* orthorhombic InVO<sub>4</sub>: DFT (r2SCAN) average volume per atom 14 Å^3/atom; vs experiment: volume 13.53 Å³/atom (diffraction)
* CoSb3 (Im-3), no spin: r²SCAN+rVV10 average volume per atom 23 Å^3/atom; vs experiment: CoSb3 (Im-3): volume 23.05 Å³/atom (diffraction)